GaSe [P-6m2]
functional: DFT-LDA
remark: doubtful: it includes the strain energy of another functional's geometry
E_form: -0.55 eV/atom
lab value: formation enthalpy = -159 kJ/mol, or -0.824 eV/atom (298 K)

bismuth gallium sulfide (BiGaS₃), two-dimensional structure
functional: PET-OMat-S (machine-learned potential)
E_form: -0.39 eV/atom

ordered Ge₀.₇₅Sn₀.₂₅I₂ [P3m1]
functional: MACE-MPA-0 (machine-learned potential)
remark: doubtful: it includes the strain energy of another functional's geometry
E_form: -0.54 eV/atom

Y2CdS4 [I-42d]
functional: DFT (PBE)
E_form: -1.63 eV/atom

barium strontium titanium oxide (Ba₂SrTi₃O₉) [Cm]
functional: DFT (PBEsol)
E_form: -3.20 eV/atom

cadmium chloride [Pnnm]
functional: r2SCAN meta-GGA
E_form: -1.33 eV/atom
lab value: CdCl2 (R-3m): formation enthalpy = -391 kJ/mol (298 K, thermochemical tables)

lanthanum yttrium gallium oxide (LaYGa₂O₆) [P4/mmm]
functional: DFT (PBE)
remark: doubtful: it includes the strain energy of another functional's geometry
E_form: -2.45 eV/atom

Sn₃Pb₃C₄Ge₂ [P3m1]
functional: MACE-MPA-0 (machine-learned potential)
remark: doubtful: it includes the strain energy of another functional's geometry
E_form: 0.89 eV/atom

Ti4NbN5 [R-3m]
functional: SevenNet-0 (machine-learned potential)
E_form: -1.63 eV/atom

InScO3 [R32]
functional: DFT (PBEsol)
E_form: -2.59 eV/atom

Ge₂ZrSnO₆ [I4mm]
functional: DFT (PBEsol)
E_form: -1.81 eV/atom

Ta-Mo compound TaMo [Cmmm]
functional: SevenNet-l3i5 (machine-learned potential)
E_form: -0.14 eV/atom